We ran r2SCAN on tetragonal As1 Cu1 In2 S2 in I-4m2, tetragonal and found that its volume is 23.6 A^3/atom.

When In2Te3 in P2/m is calculated with r²SCAN+rVV10, the volume is 36.1 A^3/atom. Experimentally, In2Te3 (F-43m) has a volume of 35.18 Å³/atom (diffraction).